DFT results

crystal & space group & system & theory & result & lab value \\
\hline
Li2WO4 & P-1 & - & GGA-PBEsol & density ρ 5.84 g cm⁻³ & - \\
CaAgAl$_{2}$ & #166 & wavelength: 350, thickness: 10 & PBEsol, for the best-conducting or the mean polarisation & lowest plasmon energy (best-conducting or mean polarization) 12.35 eV & - \\
Na$_{2}$SrPdBi$_{4}$ & #129 & - & r2SCAN+rVV10 & atomic volume 27.9 A^3/atom & - \\
LaPt2B2C & I4/mmm & - & r²SCAN & atomic volume 13.5 A^3/atom & - \\
Sb$_{2}$Te$_{3}$ (antimony(III) telluride) & #164 & - & optB86b-vdW & E$_{form}$ -0.11 eV atom⁻¹ & Sb2Te3 (trigonal, R-3m): formation enthalpy = -57 kJ/mol \\
marcasite-type osmium diphosphide & - & - & HSE & calculated band gap 1.41 eV & optical gap = 1.2 eV (at 300 K, by optical reflectance, on a polycrystal) \\
Tl3NbSe4 & I-43m & anion: Se & r2SCAN+rVV10 & hydrolysis energy (forming H$_{2}$Se) 0.02 eV per H₂O & - \\
LiSrN & P42/mmc & temperature: 300, bands: hse06, carriers: holes, doping: 19 & strained cells' stresses (r2SCAN+rVV10) & longitudinal modulus C$_{L}$ as entered in AMSET 98 GPa & - \\